When Ta3Nb3CN5 (Cm, monoclinic) is calculated with r2SCAN, the density of states within about 0.4 eV of the Fermi energy is 0.259 states/eV per atom. When TaVSn2S6TeSe (P3m1, trigonal) (biaxial ε_∥ = +2.4%, (0001) plane) is calculated with rVV10, the density of states within about 0.4 eV of the Fermi energy is 0.436 states/eV per atom, the spin polarisation in the vicinity of the Fermi level is 37.74 %, the largest single-site spin moment (m_max) is 1.210 Bohr magnetons, the elastic strain energy is 10.69 meV atom⁻¹ and the ⟨σ_∥⟩ (tension positive) is 2.894 GPa. We ran PBEsol on defect chalcopyrite ZnGa2Se4 (biaxial ε_∥ = +2%, (001) plane) and found that its volume is 24.0 A^3/atom. We ran PBE on rock-salt RbI (Fm-3m) and found that its volume is 52.6 A^3/atom. Experimentally, RbI (Fm-3m) has a volume of 49.47 Å³/atom (diffraction). When EuCo3Sn2 (P6/mmm, hexagonal) is calculated with PBE+U, the volume is 18.2 A^3/atom. When chalcopyrite LiInTe2 (I-42d, tetragonal) (+4.5% biaxial strain in (001), no Poisson relaxation) is calculated with SevenNet-l3i5 (machine-learned potential), the elastic strain energy is 19.20 meV atom⁻¹ and the ⟨σ_∥⟩ (tension positive) is 1.828 GPa. We ran SevenNet-0 (machine-learned potential) on Na4Cl3Br (P4/mmm) and found that its E_form is -1.67 eV per atom. We ran PBEsol on FeB-type MnB (biaxial ε_∥ = +1.5%, (001) plane) and found that its density of states within about 0.2 eV of the Fermi energy is 0.563 states/eV per atom, its spin polarisation in the vicinity of the Fermi level is 28.03 %, its largest single-site spin moment (m_max) is 1.863 Bohr magnetons and its ⟨σ_∥⟩ (tension positive) is 8.360 GPa.